First-principles data

| Crystal | Space group | Case | Functional | Remark | Result | measured |
|---|---|---|---|---|---|---|
| ε-gallium telluride | - | - | r2SCAN+D3(BJ) | - | lattice parameter a 4.072 Å; lattice parameter c 16.93 Å; mass density 5.394 g/cm3; mean nearest-neighbour distance 2.545 Å; average interlayer spacing 8.463 Å | GaTe (monoclinic, C2/m): density = 5.44 g/cm³ |
| Al4GaP4As | R3m | - | DFT (r2SCAN) | - | lattice parameter a 3.898 Å; lattice parameter c 47.75 Å; mass density 2.984 g/cm3; mean nearest-neighbour distance 2.376 Å; minimum distance between any two atoms 2.368 Å | - |
| MoNbSe4 | P-6m2 | vanadium atom occupying a Mo lattice site, 1 in 4 | r2SCAN+D3(BJ) | doubtful: the cells may differ in a second way, such as a distortion that only some of them made, so their differences needn't come from the stated change | lattice parameter a 3.389 Å; lattice parameter c 12.84 Å; change in cell volume per atom 0.051 % | - |
| ordered Ge0.2Si0.8C | Cm | N atom occupying a C lattice site (site 4 of 5), 1 in 15 | DFT (PBE) | - | lattice parameter a 10.35 Å; cell length b 3.123 Å; lattice parameter c 7.637 Å; mean distance between the dopant and its 4 nearest neighbours 1.927 Å; change in cell volume per atom -0.804 % | - |
| PtPdCl4 | Pc | - | PBE+D3(BJ) | - | lattice parameter a 5.058 Å; cell length b 8.692 Å; lattice parameter c 6.250 Å; mass density 5.381 g/cm3; mean nearest-neighbour distance 2.311 Å; lattice parameter β (conventional cell) 95.31 deg | - |
| Ge3Si11 | Imm2 | - | DFT (PBEsol) | - | lattice parameter a 3.876 Å; cell length b 3.876 Å; lattice parameter c 38.31 Å | - |
| MgSn5O6 | Pmm2 | - | r2SCAN+D3(BJ) | - | lattice parameter a 3.783 Å; cell length b 11.40 Å; lattice parameter c 4.777 Å; mass density 5.752 g/cm3; mean nearest-neighbour distance 2.127 Å; average interlayer spacing 4.777 Å | - |
| ordered In0.5Ga0.5P | R-3m | O atom occupying a P lattice site, 1 in 14 | DFT (PBE) | - | lattice parameter a 3.765 Å; lattice parameter c 18.64 Å; mean distance between the dopant and its 6 nearest neighbours 2.674 Å; change in cell volume per atom -0.452 % | - |
| Mo2Nb | P-3m1 | Sn atom occupying a Nb lattice site, 1 in 9 | DFT (PBEsol) | - | lattice parameter a 3.007 Å; lattice parameter c 6.309 Å; mean distance between the dopant and its 12 nearest neighbours 2.905 Å; change in cell volume per atom 0.329 % | - |
| Ag (silver) | Fm-3m | - | DFT (PBE) | - | lattice parameter a 4.147 Å; mass density 10.04 g/cm3; mean nearest-neighbour distance 2.932 Å; average distance d_avg from Ag to the 12 nearest atoms 2.932 Å | a = 4.089 Å (X-ray diffraction), density = 10.5 g/cm³ (cubic close-packed) |
| NbTaCN | R3m | - | DFT (PBE) | - | lattice parameter a 3.153 Å; lattice parameter c 15.52 Å | - |
| ZrWC2 | P-6m2 | - | DFT (PBEsol) | - | lattice parameter a 3.038 Å; lattice parameter c 5.783 Å; mass density 10.74 g/cm3; mean nearest-neighbour distance 2.233 Å; minimum distance between any two atoms 2.191 Å | - |
| YScGa4N6 | Cm | - | DFT (PBEsol) | - | lattice parameter a 5.805 Å; cell length b 10.08 Å; lattice parameter c 5.198 Å; lattice parameter β (conventional cell) 90.15 deg | - |
| ordered W0.5Mo0.5O3 | P4cc | Ta atom occupying a Mo lattice site, 1 in 4 | DFT (PBEsol) | doubtful: the cells may differ in a second way, such as a distortion that only some of them made, so their differences needn't come from the stated change | lattice parameter a 5.322 Å; change in cell volume per atom 4.341 % | - |
| NbZrN2 | P-3m1 | - | DFT (PBE) | - | lattice parameter a 3.080 Å; lattice parameter c 11.08 Å | - |
| MgSrSeTe | R3m | - | DFT (PBE) | - | lattice parameter a 4.334 Å; lattice parameter c 21.28 Å | - |
| SnPb2Se3 | P-3m1 | Bi atom occupying a Sn lattice site, 1 in 4 | DFT (PBE) | - | lattice parameter a 4.387 Å; lattice parameter c 10.60 Å; mean distance between the dopant and its 6 nearest neighbours 3.019 Å; change in cell volume per atom 0.323 % | - |
| BiSbSe3 | - | sheet | DFT (r2SCAN) | - | lattice parameter a 4.096 Å; thickness d from the bottommost to the topmost atom 6.932 Å | - |
| ZnHgCd3Se5 | P1 | - | DFT (r2SCAN) | - | lattice parameter a 7.400 Å; cell length b 7.404 Å; lattice parameter c 11.31 Å | - |
| PtNi | - | (100) thin film, about 9 Å thick ({111} on the underlying cubic axes) | DFT (PBE) | - | lattice parameter a 2.725 Å; cell length b 4.530 Å; mean nearest-neighbour distance 2.600 Å; thickness d from the bottommost to the topmost atom 6.606 Å | - |
| TiTaW2Mo4 | R-3m | - | DFT-LDA | - | lattice parameter a 4.423 Å; lattice parameter c 21.66 Å | - |
| LaSc2RuO6 | R3 | - | DFT (PBEsol) | - | lattice parameter a 5.444 Å; lattice parameter c 14.45 Å | - |
| Al2Ni2CoTi | Amm2 | - | DFT (PBEsol) | - | lattice parameter a 2.839 Å; cell length b 4.153 Å; lattice parameter c 12.29 Å; mass density 6.378 g/cm3; mean nearest-neighbour distance 2.459 Å; minimum distance between any two atoms 2.399 Å | - |
| WSTe | P63mc | - | PBE+D3(BJ) | - | lattice parameter a 3.314 Å; lattice parameter c 12.81 Å; mass density 9.363 g/cm3; mean nearest-neighbour distance 2.520 Å; average interlayer spacing 6.405 Å | - |